Task: estimate the HSE result for Pd3Na2O4 (Immm).
Answer: computed electronic band gap 1.96 eV

Q: What does SevenNet-l3i5 (machine-learned potential) give for La2AsO2 (I4/mmm)?
A: The elastic constant C44 is 19.37 GPa, the νH is 0.281, the longitudinal acoustic velocity (polycrystalline average) is 3.871 km s⁻¹, the shear sound speed (polycrystalline) is 2.135 km s⁻¹ and the Debye temperature from elastic constants is 256.5 K.

Q: What does r²SCAN give for Al3Ag4 (Immm)?
A: The mean atomic volume is 16.3 Å3/atom.

Task: estimate the PBE0 result for Li2BaCaP2 (P-3m1).
Answer: mean atomic volume 21.9 Å3/atom

Task: estimate the HSE03 result for Pb3Te4 (R-3m).
Answer: computed electronic band gap 0.00 eV

Q: What does DFT-LDA give for Cr2YGeSi (I4mm) (remark: not the ground state)?
A: The electronic density of states near the Fermi level (within about 0.2 eV) is 0.967 states/eV per atom, the electron spin polarization in an energy window around EF is 41.65 % and the highest spin moment of any atom is 0.472 Bohr magnetons.

Task: estimate the HSE result for c-BAs ((110) in-plane biaxial strain of +2%).
Answer: mean atomic volume 14.0 Å3/atom
When unstrained BAs (F-43m) is measured, the volume is 13.63 Å³/atom (diffraction).

Task: estimate the SG4 result for InCuTiMg (P4mm) (remark: without LO-TO splitting).
Answer: highest optical phonon frequency at Γ 242 cm-1

Q: What does GGA-PBEsol give for orthorhombic perovskite NbKO3 ((010) in-plane biaxial strain of -0.8%)?
A: The E_strained − E_unstrained is 1.765 meV per atom and the mean in-plane stress σ∥ (positive = tensile) is -2.784 GPa.

Q: What does HSE give for CdPb5S5Se (P3m1)?
A: The mean atomic volume is 25.9 Å3/atom.

Task: estimate the r²SCAN+D3(BJ) result for NbTaO2I6 (Cm) (remark: doubtful: the cell and its end members may not have kept one structure).
Answer: E_mix (ref. NbOI3 and TaOI3, both C2/m) -0.152 meV per atom

Task: estimate the HSE result for Mg3BN3 (P6_3/mmc) ((0001) in-plane biaxial strain of +0.75%).
Answer: unit-cell edge length a 3.560 Å, lattice constant c 15.96 Å, volumetric mass density 2.384 g/cm³, mean nearest-neighbour distance 1.737 Å, shortest N nearest-neighbour distance 1.337 Å and longest center-to-vertex distance in the N coordination polyhedron 2.055 Å
Experimentally, Mg3BN3 (hexagonal, Mg3BN3(I), low-pressure phase, P63/mmc) has a density of 2.39 g/cm³. Experimentally, unstrained Mg3BN3 (P63/mmc) has a = 3.545, c = 16.035 Å (diffraction).

Q: What does PET-MAD-S 1.6 (machine-learned potential) give for MgIn2 (C2/m)?
A: The mean atomic volume is 23.5 Å3/atom.

Q: What does r²SCAN give for Al3In2P3Sb2 (R3m) (constrained to the Ga2Al3P3Sb2 lattice)?
A: The mean nearest-neighbour distance is 2.424 Å and the average distance from the In site to its 4 nearest neighbors is 2.579 Å.

Task: estimate the GGA-PBEsol result for CsN3 (P4/mmm) (remark: without LO-TO splitting).
Answer: highest optical phonon frequency at Γ 2100 cm-1
Measurements on CsN3 (I4/mcm) find a highest zone-centre phonon of 2022 cm⁻¹ (azide antisymmetric stretch (nu3), infrared active).

Q: What does PET-MAD-S 1.6 (machine-learned potential) give for GaBNP (P3m1) (under 2 GPa)?
A: The average κL at 300 K is 131.5 W/m·K, the κL (⊥ c, 300 K) is 154.6 W/m·K, the κL,c(300 K) is 85.44 W/m·K and the lattice thermal conductivity (κxx + κyy + κzz)/3 at 300 K with one isotope per element is 141.3 W/m·K.

Q: What does HSE give for AlIn3P3As (Amm2)?
A: The mean atomic volume is 24.9 Å3/atom.

Q: What does GGA-PBEsol give for Sc2MgCSb (P4/mmm)?
A: The mean atomic volume is 17.6 Å3/atom.

Q: What does r²SCAN+rVV10 give for rock-salt PbSe ((110) in-plane biaxial strain of -0.5%)?
A: The computed electronic band gap is 0.50 eV.
When unstrained PbSe (halite, Fm-3m) is measured, the band gap is 0.26 eV (298 K).

Task: estimate the r²SCAN result for Mo4V (R-3m).
Answer: electronic density of states near the Fermi level (within about 0.2 eV) 0.505 states/eV per atom

Task: estimate the GGA-PBEsol result for Mg3Cd3S2Se4 (P3m1).
Answer: compression modulus 52 GPa

Q: What does GGA-PBEsol give for AlRh2W (I4/mmm)?
A: The electronic density of states near the Fermi level (within about 0.2 eV) is 0.885 states/eV per atom, the avg. Fermi velocity vF is 2.906 10⁵ m/s, the VRH shear modulus G is 84.42 GPa, the Young's modulus (Voigt–Reuss–Hill average) is 228.5 GPa, the elastic constant C11 is 321.3 GPa and the elastic constant C12 is 231.9 GPa.

Task: estimate the rev-vdW-DF2 result for Al4TaZr (F-43m).
Answer: computed electronic band gap 0.00 eV

Q: What does r²SCAN+D4 give for CdPSe3 (R-3) (remark: doubtful: it includes the strain energy of another functional's geometry)?
A: The E_f is -0.41 eV per atom.

Task: estimate the Hartree-Fock result for Ni2SiO4 spinel ((110) in-plane biaxial strain of -1.6%).
Answer: computed electronic band gap 15.06 eV

Task: estimate the HSE result for SnGe2 (I4_1/amd).
Answer: computed electronic band gap 0.00 eV

Q: What does HSE give for RbPBr6 (C2/m)?
A: The mean atomic volume is 37.5 Å3/atom.

Q: What does r²SCAN give for PdAu (Pmma) (constrained to the AuAg lattice)?
A: The room-temperature resistivity is 7.8 μΩ-cm.
As measured, unstrained PdAu (alloy, Fm-3m) has a resistivity of 23.53 μΩ cm (293 K, recommended value from a critical evaluation of measurements).

Task: estimate the BEEF-vdW result for SnCo2Zr (I4/mmm).
Answer: mean atomic volume 15.7 Å3/atom
Measurements on SnCo2Zr (Fm-3m) find a volume of 15.13 Å³/atom (diffraction).

Q: What does DFT-LDA give for AlY2ScO6 (C2/m)?
A: The mean atomic volume is 10.9 Å3/atom.

Q: What does r²SCAN+SOC give for TaTiSb (I4/mmm) ([001]–[110] shear strain: +5.4%)?
A: The electronic density of states near the Fermi level (within about 0.2 eV) is 0.552 states/eV per atom, the E_strained − E_unstrained is 7.180 meV per atom and the shear stress τ is 2.203 GPa.

Task: estimate the OFR2 result for Sn4Cu2Ni (C2/m).
Answer: electronic density of states near the Fermi level (within about 0.2 eV) 0.351 states/eV per atom